Simulation summary

* wurtzite zinc(II) sulfide (space group P6<sub>3</sub>mc), uniaxial [11-20] strain of -1.2%: PBEsol+D3(BJ) electron band mass 0.18 m0; vs expt.: unstrained ZnS (P63mc): electron mass 0.28 m_e (experimental value quoted from Madelung's 1992 compilation)